Computed values

We ran PET-OMat-S+D3(BJ) (machine-learned potential) on cubic CsPbBr3 and found that its mean atomic volume is 41.6 A^3/atom. As measured, it has a volume of 40.45 Å³/atom (diffraction). We ran GGA-PBEsol on the (11-20) surface of ZrCrCN (P3m1) (6.0 Å film) and found that its N(E) within ~0.2 eV of EF is 0.673 states/eV per atom, its spin polarization near EF is 8.55 % and its max. atomic spin moment ms is 0.506 Bohr magnetons. When a two-dimensional structure of Ge2 Sb2 Se5 (P-3m1) (1 layer thick) is calculated with rev-vdW-DF2, the IP is 5.48 eV. When a neutral S interstitial in CdZnS2 (P63mc) (32-atom cell, from the pure elements) is calculated with PBE+D4 (remark: doubtful: it includes the strain energy of another functional's geometry), the formation enthalpy is 1.11 eV. When Ge substituting for Sb in SrHfSb2 (R-3m) (1 in 14) is calculated with r²SCAN, the ΔE_sub is 0.88 eV. We ran SevenNet-l3i5+D3(BJ) (machine-learned potential) on Ca4 Hf3 O12 Sn1 (P-1) and found that its vt (polycrystal) is 3.650 km/s and its Debye temperature from elastic constants is 518.8 K. We ran LDA on a two-dimensional structure of Hf1 Te4 V1 (P2/m) (1 layer thick) and found that its net magnetic moment μ is 0.22 Bohr magnetons per atom. We ran WC on the (110) surface of PbSn (Pmma) (11.8 Å film) and found that its work function Φ is 3.87 eV. We ran GGA-PBEsol on Mo1 Ta1 (Cmmm) and found that its N(E) within ~0.2 eV of EF is 0.729 states/eV per atom and its mean Fermi speed is 6.433 10⁵ m/s. When the (001) surface of Ag2 Pt3 (C2/m) (13.5 Å slab) is calculated with r²SCAN, the work function Φ is 4.37 eV. We ran SevenNet-0 (machine-learned potential) on the point defect Al_Ga in Br3 Ga1 In3 (Pm-3m) (substitution level 1/4) and found that its ΔE_sub is 0.24 eV. We ran HSE06@PBE on the (001) surface of ordered Ge0.5Sn0.5O2 (P21/c) (5.1 Å slab) and found that its calculated smallest valence-to-conduction band gap at the same k-point is 2.646 eV. When the (001) surface of Cu4 S4 Ti1 (I-42m) (10.5 Å slab) is calculated with WC, the IP is 5.78 eV. We ran vdW-DF2 on N1 V2 (I41/amd) and found that its calculated bandgap is 0.00 eV. When the (10-10) surface of wurtzite AlP (P63mc) (16.6 Å slab) is calculated with PBE+D3, the surface formation energy is 0.97 J m-2. When Sc2Ge2S5 (P-3m1) is calculated with PET-OMat-S (machine-learned potential) (remark: doubtful: it includes the strain energy of another functional's geometry), the formation energy from the elements is -1.10 eV per atom. We ran GGA-PBE on the point defect As_Ga[0] (site 1 of 2) in ordered Ga0.75Al0.25As (Amm2) (calculated in a cell of 32 atoms) and found that its average outward breathing displacement of the defect's nearest neighbours is 0.117 Å and its maximum atomic displacement in the host lattice is 0.152 Å. When the point defect C_N (next to 5 Hf and 1 Zr) in ordered Hf0.5Zr0.5N (P4/nmm) (substitution level 1/16) is calculated with GGA-PBEsol, the unit-cell parameter a is 3.202 Å, the c lattice constant is 9.078 Å, the ⟨d⟩ from the doped site to its 6 NNs is 2.252 Å and the per-atom volume change ΔV/V0 is 0.505 %. When a sheet of PTeAsSe2 (Cm) (1 layer) is calculated with HSE06@PBE (remark: doubtful), the conduction band minimum below the vacuum level is 4.20 eV. We ran GGA-PBE on In2CO (P3m1) and found that its N(E) within ~0.2 eV of EF is 0.201 states/eV per atom, its Hill shear modulus is 32.50 GPa, its aggregate Young's modulus Y (VRH) is 87.61 GPa, its elastic tensor component C11 is 149.8 GPa, its elastic tensor component C12 is 96.85 GPa and its elastic tensor component C13 is 66.63 GPa. When the (10-11) surface of lonsdaleite (C) (film thickness: 16.4 Å, termination: H) is calculated with PBE+D3 (remark: doubtful: it includes the strain energy of another functional's geometry), the surface energy referenced to the bulk and molecular H2 is -0.886 J m-2. When the (11-20) surface of C3 Ge1 Si3 Sn1 (R3m) (6.7 Å slab) is calculated with GGA-PBEsol, the surface formation energy is 1.16 J m-2. When the point defect W_Se[0] (site 4 of 4) in ordered W0.5Mo0.5Se2 (C2/m) (supercell size: 24 atoms, reference: pure elements) is calculated with r2SCAN+rVV10, the formation enthalpy is 6.22 eV. When Bi1 Cu2 S4 Sb1 (Pmn21) is calculated with GGA-PBEsol, the crystal density is 5.917 g/cm3, the average distance from each atom to its closest neighbor is 2.334 Å, the unit-cell parameter a is 3.818 Å, the b lattice parameter is 6.081 Å, the c lattice constant is 14.17 Å and the mean bond length at the Bi site for 3-fold coordination is 2.634 Å.